DFT results

* K2HgSe2 (I4/mmm): r2SCAN+rVV10 E$_{form}$ -0.97 eV/atom
* half-Heusler PdSnTi: HSE computed energy gap 0.74 eV
* HgNb$_2$Ti$_2$ (I4/mmm): anisotropic Eliashberg theory in PBEsol T$_c$ (aniso. Eliashberg) 1.6 K
* silver iron sulfide (AgFeS$_2$) (I$\bar{4}$2d): r²SCAN largest atomic magnetic moment 3.39 μB, magnetisation μ$_{0M}$ 0.00 T, energy change from FM to the most stable non-FM ordering -484 meV per magnetic atom
* Ge$_2$Lu (Cmcm): r2SCAN+rVV10 photon-energy span of the hyperbolic band 0.00 eV, CIELAB chroma 6, lightness L* 78, CIELAB a* 4, b* 5, lowest plasma energy ħω_p over all polarisations 4.15 eV
* YAuSi (P63mc): r²SCAN net spin moment 0.00 Bohr magnetons per atom
* CaTe$_3$ (P4/mmm): r2SCAN+rVV10 lowest plasma energy ħω_p over all polarisations 7.49 eV, planar-surface α$_s$ 14 %, −ε′/ε″ (633 nm) 8.95, R(633 nm) 94 %, visible light transmission (VLT) at 10 nm film thickness 74 %, variation of reflectance R with polarisation at 633 nm 4 points
* Hg3Ga (Pm-3m): r²SCAN volume per atom 23.9 Å³ per atom
* As$_4$Nd$_2$Ni$_3$ (P$\bar{4}$m2): a learned potential, Reuss's bound at 300 K, on a structure that the potential relaxed and DFT didn't K$_R$ (300 K, MLIP) 111.2 GPa
* layered LCO (R$\bar{3}$m): r2SCAN+rVV10 E$_{form}$ -1.79 eV/atom [measured: formation enthalpy = -679.6 kJ/mol (powder, 300 K)]
* L12 Rh$_3$Zr: PBEsol with the coupling to phonons γ 11.64 mJ/(mol K²)
* Pb$_3$Sb$_2$Te$_6$ (P2/m): r2SCAN+rVV10 volume per atom 35.5 Å³ per atom
* Br$_4$PtTl$_2$ (I4/m): rev-vdW-DF2 net spin moment 0.00 Bohr magnetons per atom
* B$_2$K$_2$O$_6$Ti (R$\bar{3}$m): G₀W₀@r2SCAN computed difference between the direct and fundamental G0W0 band gaps without excitonic effects 0.00 eV
* Cu2AuPSe4 (Pmn21): r²SCAN net spin moment 0.00 Bohr magnetons per atom
* Li$_2$TbTl (Fm$\bar{3}$m), temperature: 300: scattering in proportion to the density of states in r2SCAN thermopower of the undoped material at 300 K with DOS-proportional scattering 13 μV/K